Simulation summary

compound; space group; theory; electronic permittivity by r2SCAN; observed
Hg2P2Se6; C2/c; DFT-r2SCAN; 6.96; -
rubidium hexafluoroplumbate; Cmcm; DFT-r2SCAN; 2.49; -
MgSrC4; P42/nnm; DFT-r2SCAN; 2.79; -
CaBi2SeS3; R3m; DFT-r2SCAN; 9.34; -
CaBeO2; P3121; DFT-r2SCAN; 3.22; -
Li2Cl3; C2/m; DFT-r2SCAN; 2.99; -
Cs3Au3Sb2; R-3m; DFT-r2SCAN; 7.30; -
berlinite-type boron phosphate; -; DFT-r2SCAN; 2.69; BPO4 (tetragonal I-4): electronic permittivity 2.7 (single crystal, in the basal plane, 300 K, FTIR reflectivity)
barium sulfate; I41/amd; DFT-r2SCAN; 2.78; -
half-Heusler niobium iron antimonide; -; DFT-r2SCAN; 22.04; -
K2GeBr6; Fm-3m; DFT-r2SCAN; 3.63; -
K2Cd(N3)4; I-4; DFT-r2SCAN; 2.49; -
AuLi3O3; C2/m; DFT-r2SCAN; 3.95; -
Ba2MgCl6; P21/c; DFT-r2SCAN; 2.94; -
BaZr(BO3)2; R-3m; DFT-r2SCAN; 3.27; -
InCd2LiTe4; I-42m; DFT-r2SCAN; 6.92; -
HgPbCa3O6; R-3c; DFT-r2SCAN; 4.55; -
O-form phosphorus pentoxide; -; DFT-r2SCAN; 2.43; -
ilmenite-type TlSbO3; -; DFT-r2SCAN; 4.25; -
barium magnesium carbonate; P63/m; DFT-r2SCAN; 2.66; -
grossular garnet Al2Ca3Si3O12; -; DFT-r2SCAN; 3.05; -
Pb3Be3TeO14P2; P321; DFT-r2SCAN; 3.79; -
tricalcium magnesium disilicate; P21/c; DFT-r2SCAN; 3.03; -
HgLaNaF6; P3; DFT-r2SCAN; 2.75; -